Calculated properties

1. RhTeCl (space group R3m): r2SCAN+rVV10 calculated band gap 1.30 eV; vs experimental value: RhTeCl (Cm): band gap = 0.7 eV (295 K, transmission EELS onset)
2. Nb$_{4}$Co$_{8}$Al$_{3}$Si (space group Pm$\bar{3}$m): DFT (r2SCAN) formation energy -0.46 eV per atom
3. W$_{2}$RhB$_{2}$ (space group Cmmm): DFT (r2SCAN) magnetic moment 0.00 μB per atom
4. CaY$_{2}$Ni$_{3}$Sb$_{3}$ (space group P3m1): DFT (PBE) magnetic moment 0.00 μB per atom
5. YNb$_{2}$Si$_{2}$ (space group P4/mbm): DFT (r2SCAN) density 6.00 g/cm³, energy above competing phases 102 meV/atom, cohesive energy 5.96 eV/atom, states at Fermi level 0.60 per eV per atom
6. CdI2-type GeI2 (space group P-3m1): r2SCAN+D4 magnetic moment 0.00 μB per atom
7. Tl$_{3}$SbSe$_{3}$ (space group R3m): r2SCAN+rVV10 density 7.58 g/cm³, energy above competing phases 58 meV/atom, cohesive energy 2.93 eV/atom
8. Sr2CuMnO3S (space group P4/nmm): DFT (r2SCAN) volume 14.7 Å³ per atom; vs experimental value: volume = 14.63 Å³/atom (diffraction)
9. Rb$_{5}$Sc$_{3}$Mo$_{2}$S$_{10}$ (space group C2/m): r2SCAN+rVV10 formation energy -1.60 eV per atom
10. Rb2LiAlF6 (space group Fm-3m): hybrid DFT (HSE06) volume 13.5 Å³ per atom
11. Hg$_{9}$O$_{8}$F$_{2}$ (space group P$\bar{1}$), treated as non-magnetic: r2SCAN+D4 density 10.33 g/cm³
12. TiCoRuGe (space group F$\bar{4}$3m): DFT (r2SCAN) magnetic moment 0.00 μB per atom
13. LiCaP (space group Pnma): diffusion Monte Carlo on cohesion (with LDA's fixed nodes, against r2SCAN) correction by diffusion Monte Carlo to the cohesive energy -0.12 eV per atom
14. LiCu$_{3}$ZrSe$_{4}$ (space group P$\bar{4}$3m): hybrid DFT (HSE06) calculated least direct gap 2.92 eV
15. Y$_{3}$Pt$_{4}$Si$_{4}$ (space group P$\bar{4}$m2): DFT (r2SCAN) magnetic moment 0.00 μB per atom
16. Ti$_{2}$OS (space group P6$_{3}$/mmc): DFT (PBE) volume 12.2 Å³ per atom
17. Ra$_{5}$SbSe$_{4}$ (space group C2/m): DFT (r2SCAN) density 6.34 g/cm³, energy above competing phases 36 meV/atom, cohesive energy 3.98 eV/atom, states at Fermi level 0.00 per eV per atom
18. Rb$_{3}$AuC$_{4}$ (space group R$\bar{3}$m): DD-r2SCANH with spin-orbit coupling calculated band gap 5.20 eV
19. LiFeO$_{2}$ (space group P$\bar{4}$m2): r2SCAN+U largest atomic moment 3.71 μB, magnetisation 0.00 T, lead of parallel spins over the best other order -274.3 meV per magnetic atom; vs experimental value: LiFeO2 (tetragonal, I41/amd): ordered moment = 4.5 μB (for Fe, 77 K)
20. EuRu$_{2}$Si$_{2}$ (space group I4/mmm): DFT (r2SCAN) formation energy -0.82 eV per atom
21. Au$_{3}$O$_{2}$(CO$_{3}$) (space group P$\bar{1}$): r2SCAN+rVV10 magnetic moment 0.00 μB per atom
22. LiRuGe (space group Pnma): DFT (r2SCAN) calculated band gap 0.00 eV
23. Ti$_{4}$Fe$_{2}$Ge$_{3}$ (space group Amm2): DFT (PBE) formation energy -0.52 eV per atom
24. BaSrZr$_{2}$O$_{3}$N$_{2}$ (space group P4/nmm): DFT (PBEsol) density 5.70 g/cm³